First-principles data

Formula, Symmetry, System, Functional, Remark, Result, observed
ZrNbGe₂Sb₂, "P4mm, #99", (001) plane strained biaxially by -3%, r²SCAN+D3(BJ), -, volume 18.9 Å³/atom, -
CaIrRuGe2, I-4m2, -, optB88-vdW, -, lowest ω_opt(Γ) (< 0 if imaginary) 113.3 cm⁻¹, -
MgAl₂GeN₄, "I-42m, #121", -, vdW-DF-cx, -, lowest ω_opt(Γ) (< 0 if imaginary) 273.6 cm⁻¹, -
Pb2ZnSeTe2, I-4m2, -, r²SCAN, -, volume 37.9 Å³/atom, -
lanthanum tantalate, "P4/nbm, #125", -, HISS, -, calculated E_g (direct) 6.862 eV, -
silica, "Ibam, #72", P = 6 GPa, rVV10, without LO-TO splitting, highest optical phonon frequency at Γ 1014 cm⁻¹, "SiO2 (rutile (stishovite), P42/mnm) at ambient pressure: highest zone-centre phonon 967 cm⁻¹ (Raman scattering)"
TaNiSi4, R-3m, -, HSE12s, -, calculated electronic band gap 0.00 eV, -
CaMn₂O₈, "P-3m1, #164", -, rVV10, without LO-TO splitting, highest optical phonon frequency at Γ 960 cm⁻¹, -
In₂TeS₄, "C2/m, #12", (001) plane strained biaxially by -1.5%, rVV10, -, calculated electronic band gap 0.71 eV, -
BeCdO₂, "I-42d, #122", P = 12 GPa, QSGW, -, calculated E_g (direct) 4.336 eV, -
RbMgBi, "P4/nmm, #129", (110) plane strained biaxially by -1.5%, r²SCAN, -, lowest ω_opt(Γ) (< 0 if imaginary) 53.63 cm⁻¹, -
W₃MoS₂Se₆, "P3m1, #156", (0001) plane strained biaxially by +1.5%, GFN1-xTB (tight binding), doubtful: it relaxed to a cell whose proportions differ from the given one's by over 8%, E_strained − E_unstrained 5.021 meV/atom; mean biaxial stress (tension positive) 2.829 GPa, -